Calculated properties

Formula	Symmetry	System	Method	Remark	Computed band gap [eV]	measured
BiNbS$_6$Sr	P312, No. 149	-	r²SCAN	-	0.00	-
Sc2InHf2N5	R-3m	-	GGA-PBE	-	0.48	-
Al$_3$As$_2$Sb	P3m1, No. 156	-	GGA-PBE	-	0.51	-
hexagonal GST225	-	-	PBE0@PBE	doubtful: the k-points may have missed a band edge, or a crossing of bands	1.00	optical gap = 0.5 eV (hexagonal)
BeCdF$_4$	Cmmm, No. 65	-	GW (G0W0 from PBE)	-	6.98	-
tritin tetranitride	I$\bar{4}$3d, No. 220	-	rVV10	-	0.28	Sn3N4 (Fd-3m): band gap = 1.6 eV (powder, soft X-ray absorption and emission spectroscopy)
PbSiGe2	P3m1	-2.4% uniaxial strain along [1-100], other dimensions held	RPBE	-	0.00	-
AlAs$_3$GaIn	P3m1, No. 156	-	PBE0	-	1.31	-
ordered W$_{0.5}$Mo$_{0.5}$O$_3$	P2$_1$, No. 4	-	mBJ	-	2.13	-
FPSn$_2$	Pmn2$_1$, No. 31	-	r²SCAN	-	0.68	-
MoS$_4$Ta	P$\bar{6}$m2, No. 187	-	TPSS	-	0.00	-
MgO$_2$Sn	Imma, No. 74	-	HSE	-	2.64	-
WMo3S8	P-6m2	-0.75% uniaxial strain along [11-20]	HSE06@PBE	doubtful: the k-points may have missed a band edge, or a crossing of bands	1.26	-
ordered Sc$_{0.5}$In$_{0.5}$N	P4/mmm, No. 123	-	HSE	-	1.80	-
CdCu$_2$O$_4$Sn	P$\bar{3}$m1, No. 164	P = 20 GPa	GGA-PBEsol	-	0.00	-
C$_3$GeSi$_3$Sn	Cm, No. 8	-0.5% equibiaxial strain in (100)	GGA-PBE	-	0.00	-
ordered Sn$_{0.125}$Si$_{0.875}$C	Pm, No. 6	+1.5% biaxial strain parallel to (001), zero out-of-plane strain	HSE06@PBE	-	2.55	-
willemite-II trisilicon tetranitride	-	-	mBJ	-	5.36	Si3N4 (amorphous): band gap = 5.0 eV (stoichiometric)
CdSnGa4O8	F-43m	-	LDA	-	0.45	-
NaS$_3$Ta	C2/m, No. 12	P = 2 GPa	GGA-PBEsol	-	0.72	-
F$_5$IPb$_3$	Cmc2$_1$, No. 36	P = 1.5 GPa	GGA-PBEsol	-	3.22	-
PbFCl-type ClFSr	-	+1.5% uniaxial deformation along [100]	PBE0@PBE	-	8.12	-
boron nitride	P$\bar{6}$m2, No. 187	-	HSE06@PBE	-	5.63	optical gap = 6.04 eV (deep-UV cryogenic micro-photoluminescence of the exciton)
rhombohedral tungsten(IV) sulfide	-	+2% uniaxial deformation along [0001]	HSE06@PBE	-	1.46	unstrained WS2 (3R, R3m): optical gap = 2.07 eV